Within PBEsol, Au<sub>3</sub>Pb (Fm-3m) is found to have a volume of 20 Å³ per atom.

Within PBEsol, Ba<sub>2</sub>ZrTiO<sub>6</sub> (P4/mmm) is found to have a computed band gap of 1.8 eV. As measured, Ba2ZrTiO6 (alloy, Pm-3m) has a band gap of 3.3 eV (diffuse reflectance).

PtNi4Si5 (P4/mmm) was studied in PBE, where its density of states within about 0.2 eV of the Fermi level equals 0.347 states/eV per atom.

Within Stillinger-Weber (force field), a 2D sheet of tungsten(IV) selenide (remark: without LO-TO splitting) is found to have a highest zone-center phonon frequency of 363 cm⁻¹.

Within EAM (force field), L10 NiFe (+5.4% shear deformation between [110] and [001]) is found to have a lowest optical phonon at the zone centre (negative if imaginary) of 289.2 cm⁻¹.

Mo4S7Se (P3m1) (at 4 GPa) was studied in GFN1-xTB (tight binding) (remark: doubtful: it relaxed to a cell whose proportions differ from the given one's by over 8%), where its volume equals 17 Å³ per atom.

V<sub>6</sub>Cu<sub>2</sub>CO (P4/mmm) (+3% isotropic strain within the (001) plane) was studied in PBE, where its density of states within about 0.2 eV of the Fermi level equals 1.084 states/eV per atom and its mean in-plane stress, positive in tension equals 9.273 GPa.

Within PBE, Sr<sub>3</sub>Ti<sub>2</sub>HfO<sub>9</sub> (P4/mmm) is found to have a lattice constant a of 4.025 Å, a lattice constant c of 11.98 Å, a density of 5.828 g/cm³, a mean distance to the nearest neighbour of 2.143 Å, a shortest distance from O to its first shell of neighbours of 1.936 Å and a longest distance from O to its first shell of neighbours of 2.099 Å.

GeSi<sub>2</sub>O<sub>6</sub> (C2) (under uniaxial strain of -1.2% in the [001] direction) was studied in LDA (remark: doubtful), where its hole mass (harmonic mean over directions) equals 3.193 m_e.

Sc<sub>3</sub>Al<sub>2</sub>InN<sub>6</sub> (C2/m) (+3% isotropic strain within the (001) plane) was studied in PBEsol, where its longest distance from N to its first shell of neighbours equals 2.418 Å and its strain normal to the (001) plane equals -1.626 %.

Within PBE+U, Co<sub>3</sub>Nb<sub>2</sub>O<sub>8</sub> (C2/c) is found to have a lattice constant a of 9.044 Å, a lattice constant b of 8.490 Å, a lattice constant c of 9.677 Å and a β of the conventional cell of 116.0 °.

Within PBE, CdAlInTe<sub>4</sub> (I-4) (at a pressure of 2 GPa) is found to have a computed band gap of 1.1 eV.